Calculated properties

| Crystal | Symmetry | System | Functional | Average volume per atom [Å^3/atom] | measured |
|---|---|---|---|---|---|
| cubic perovskite cesium calcium fluoride | Pm-3m, No. 221 | - | revPBE | 20 | - |
| zirconium molybdenum carbide Zr2MoC | P6_3/mmc, No. 194 | - | r2SCAN | 16 | - |
| ordered Mg0.5Hg0.5S | P-4m2, No. 115 | - | PET-OMat-S (machine-learned potential) | 25 | - |
| zinc selenide | - | - | vdW-DF2 | 26 | volume = 22.55 Å³/atom (diffraction) |
| ordered Cd0.5Mg0.5S | P3m1, No. 156 | - | PBEsol | 24 | - |
| YTl intermetallic | R-3m, No. 166 | - | LDA | 25 | YTl (Pm-3m): volume = 26.39 Å³/atom (diffraction) |
| molybdenum | - | - | PBEsol | 15 | volume = 15.59 Å³/atom (diffraction) |
| copper | - | +1% uniaxial strain along [111] | PET-OMat-S (machine-learned potential) | 12 | unstrained Cu (Fm-3m): volume = 11.83 Å³/atom (diffraction) |
| gallium aluminum indium nitride GaAl2InN4 | I-42m, No. 121 | - | PBEsol | 12 | - |
| zinc-blende GaSb | F-43m | -1% uniaxial strain along [001] | PET-MAD-S 1.6 (machine-learned potential) | 29 | - |
| indium nitride | - | +0.5% uniaxial strain along [0001] | PET-OMat-S (machine-learned potential) | 16 | unstrained InN (P63mc): volume = 15.39 Å³/atom (diffraction) |
| CaF2-type PtGa2 | - | at 4 GPa | PBEsol | 17 | PtGa2 (Fm-3m) at ambient pressure: volume = 17.21 Å³/atom (diffraction) |
| ordered Ta0.75Nb0.25C | Pm-3m, No. 221 | - | PBEsol | 11 | - |
| CaZn2Sb2 | P-3m1 | -1.5% biaxial strain in the (0001) plane | PBEsol | 24 | unstrained CaZn2Sb2 (P-3m1): volume = 25.50 Å³/atom (diffraction) |
| zirconium titanium nitride ZrTiN | Pmn2_1, No. 31 | - | r2SCAN | 14 | - |
| B1 zirconium carbide | - | -1.5% biaxial strain in the (001) plane | LDA | 12 | unstrained ZrC (Fm-3m): volume = 12.98 Å³/atom (298 K, diffraction) |
| Rb | Im-3m | +0.8% biaxial strain in the (001) plane | PBE+SOC | 74 | unstrained Rb (Im-3m): volume = 88.70 Å³/atom (90 K, diffraction) |
| NbVCN | P3m1 | - | PBEsol | 10 | - |
| zincblende boron phosphide | - | -1% uniaxial strain along [111] | MACE-MPA-0 (machine-learned potential) | 12 | unstrained BP (F-43m): volume = 11.77 Å³/atom (diffraction) |
| C2 Hf1 Si1 | R3m, No. 160 | - | PBEsol | 13 | - |
| As1 O8 P1 Y2 | I-4m2, No. 119 | - | PBEsol | 13 | - |
| gallium phosphide | - | +1.6% biaxial strain in the (001) plane | PBE | 22 | unstrained GaP (F-43m): volume = 20.24 Å³/atom (diffraction) |
| PtCuAl3 intermetallic | P3m1, No. 156 | - | EAM (force field) | 16 | - |
| gallium nitride | - | at 8 GPa | PET-MAD-S 1.6 (machine-learned potential) | 11 | GaN (P63mc) at ambient pressure: volume = 11.52 Å³/atom (diffraction) |